Computed values

At the DFT-LDA level, AsGaInSb (P222₁, #17) shows a calculated highest occupied to lowest unoccupied eigenvalue gap of 0.000 eV.
According to HSE06 hybrid DFT, N incorporated on the Se sublattice in a sheet of ClSbSe (1/10 substitution) (remark: doubtful) has a CBM depth below vacuum of 6.23 eV.
According to DFT-LDA, the (11-20) surface of Zr4SnC2Sb (P-6m2) (8.4 Å film) has a vacuum work function of 3.92 eV.
At the WC level, the (001) surface of KHgSe (C2/m) (14.5 Å film) (remark: doubtful: it includes the strain energy of another functional's geometry) shows a specific surface energy of 0.15 J/m^2.
According to PET-OMat-S (machine-learned potential), Al₂CaPt₃ (P6/mmm, #191) has a formation energy from the elements of -1.04 eV per atom.
According to WC, KP₂Rh₂ (100) (I4/mmm, #139) (film 7.8 angstroms in thickness) has an electronic DOS in a window of about ±0.2 eV centered on the Fermi energy of 0.684 states/eV per atom.
At the DFT (PBEsol) level, Mg₂PtSn (P4/mmm, #123) shows a lowest zone-center optical phonon frequency (negative if imaginary) of 53.88 cm^-1.
At the r²SCAN+D3(BJ)-ATM level, the (11-20) surface of Ga2BP3 (P3m1) (7.3 Å film) shows a CBM depth below vacuum of 4.41 eV.
At the r²SCAN+SOC level, the (11-20) surface of MgHfAs2 (R3m) (3.8 Å film) (remark: doubtful: it includes the strain energy of another functional's geometry) shows a specific surface energy of 0.73 J/m^2.
According to HISS, CaLaSe₂ (001) (I4₁/amd, #141) (film 14.8 angstroms in thickness) (remark: doubtful: the k-mesh, or the interpolation on it, may be too coarse) has an electronic DOS in a window of about ±0.2 eV centered on the Fermi energy of 0.255 states/eV per atom.
At the DFT (PBEsol) level, MoNi₂Pt (I4/mmm, #139) shows an electronic DOS in a window of about ±0.2 eV centered on the Fermi energy of 0.798 states/eV per atom, a ⟨vF⟩ of 3.476 10⁵ m/s, a modulus of rigidity (Hill average) of 105.6 GPa, a Hill-averaged Young's modulus of 280.3 GPa, a C11 of 390.1 GPa and a C12 of 226.4 GPa.
At the HSE06 hybrid DFT level, Ca substituting for Mg (next to 2 Cu, 2 La and 8 Mg) in Mg4LaCu (P-62m) (1 in 24) shows a ΔE_sub of 0.65 eV.
At the PET-OMat-S (machine-learned potential) level, Cd incorporated on the Pd sublattice (site 2 of 3) in vysotskite (PdS) (P4₂/m, #84) (1/16 substitution) shows a ΔE_sub of 0.12 eV.
According to HSE06 hybrid DFT, Ir substituting for Ge in chalcopyrite ZnGeP2 (I-42d) (1 in 8) (remark: doubtful) has a calculated widest DOS gap near the Fermi level EF of 0.444 eV, a total spin magnetic moment of the cell of 1 μB and a largest local magnetic moment (spin contribution) of 0.414 μB. Experiment gives undoped ZnGeP2 (I-42d) a band gap of 2.0 eV (single crystal, absorption edge and electroreflectance).
According to HSE06 hybrid DFT, PbSnTe₂ (112̄0) (R3̄m, #166) (film 11.2 angstroms in thickness) has a CBM depth below vacuum of 4.22 eV.
At the DFT (PBEsol) level, CuLaRhY (110) (F4̄3m, #216) (film 4.9 angstroms in thickness) (remark: doubtful) shows an electronic DOS in a window of about ±0.2 eV centered on the Fermi energy of 0.851 states/eV per atom.